Crystal	Symmetry	System	Theory	Remark	Result	experiment
beta-manganese dioxide	P4₂/mnm	-0.75% biaxial strain in the (001) plane	TASK	-	largest spin moment on one atom 2.939 μB	unstrained MnO2 (rutile, P42/mnm): ordered moment = 2.34 μB (for Mn, neutron scattering)
BaOsFeO₆	P312	-	DFT (PBEsol)	doubtful	largest spin moment on one atom 1.272 μB	-
potassium manganese fluoride (KMnF₃)	I4/mcm	-3% uniaxial strain along [001]	r2SCAN meta-GGA	not the ground state	largest spin moment on one atom 4.195 μB	KMnF3 (Pnma): ordered moment = 4.8 μB (for Mn, give or take 0.2, at 10 K, by neutron diffraction, on a powder)
SmMgPO	R3̄m	-	HSE06 hybrid DFT	-	largest spin moment on one atom 4.914 μB	-
Sr₃LaRuZnO₈	Amm2	-1.6% biaxial strain in the (100) plane	r2SCAN meta-GGA	-	largest spin moment on one atom 2.007 μB; energy relative to the unstrained cell 5.531 meV/atom; mean in-plane stress, positive in tension -3.893 GPa	-
WCo	Pm3̄m	-	r2SCAN meta-GGA	not the ground state	largest spin moment on one atom 1.805 μB	-
plutonium trihydride (PuH₃)	P6₃/mmc	-	r2SCAN meta-GGA	-	largest spin moment on one atom 4.136 μB	-
IrPt₄Ag₃	P3m1	+1.5% biaxial strain in the (0001) plane, other dimensions held	DFT (PBEsol)	doubtful	largest spin moment on one atom 0.162 μB	-
SrOsF6	R-3	on the lattice of BaOsF6	HISS	-	largest spin moment on one atom 1.279 μB	-
rhombohedral lanthanum chromite	-	-3% biaxial strain in the (10-10) plane	DFT (PBEsol)	-	largest spin moment on one atom 2.486 μB; energy relative to the unstrained cell 21.97 meV/atom; mean in-plane stress, positive in tension -10.52 GPa	unstrained LaCrO3 (perovskite, Pnma): ordered moment = 2.8 μB (for Cr)
KFeSe2	C2/c	-0.75% biaxial strain in the (001) plane	TASK	-	largest spin moment on one atom 3.567 μB	unstrained KFeSe2 (C2/c): ordered moment = 3 μB (for Fe, moment perpendicular to chain)
Hf₂MnSe₃S₃	Cm	on the lattice of Ti2MnSe3S3	HISS	-	largest spin moment on one atom 3.742 μB	-
potassium ferrate(V) (K₃FeO₄)	I4/mmm	-	HSE06 hybrid DFT	-	largest spin moment on one atom 3.174 μB	-
HgMn₃Se₃Te	P3m1	spins ferromagnetic	r2SCAN meta-GGA	-	largest spin moment on one atom 4.568 μB	-
NaAc₂FeO₆	Fm3̄m	-	r2SCAN+rVV10	not the ground state	largest spin moment on one atom 2.470 μB	-
MnNF	Pmn2₁	-	PBEsol+U	-	largest spin moment on one atom 2.859 μB	-